DFT results

crystal  symmetry  system  measured  method  remark  result
InGa$_3$P$_2$As$_2$  P3m1  -  -  DFT-r2SCAN  -  calculated smallest direct gap 0.961 eV
fergusonite YNbO4  C2/c  -2.25% biaxial strain in the (010) plane  unstrained YNbO4 (C2/c): volume = 12.22 Å³/atom (diffraction)  DFT-PBEsol  -  volume 11.8 Å³ per atom
Cs2Li4WO6  P-3m1  -  -  DFT-HSE06  -  density 5.511 g/cm³; mean distance to the nearest neighbour 2.136 Å; lattice constant a 5.948 Å; lattice constant c 5.639 Å; mean distance from the W site to its 6 nearest neighbours 1.922 Å
Cu$_2$Ga$_2$Sn  P$\bar{3}$m1  -  -  DFT-HSE06  -  calculated band gap 0.00 eV
Al2Cu4GaInS8  Amm2, orthorhombic  +2% strain along the [100] axis, no transverse cell relaxation  -  DFT-r2SCAN  -  calculated band gap 0.94 eV
Hf3Ni3Ge2Si  P-62m  -  -  DFT-PBEsol  -  volume 14.7 Å³ per atom
La2PAs  Fd-3m  -  -  BEEF-vdW  doubtful: it includes the strain energy of another functional's geometry  energy relative to the R-3m order -0.036 meV/atom
Fe$_3$Co$_3$Pt$_4$  P3m1  -  -  EAM (force field)  without LO-TO splitting  highest zone-center phonon 310 cm⁻¹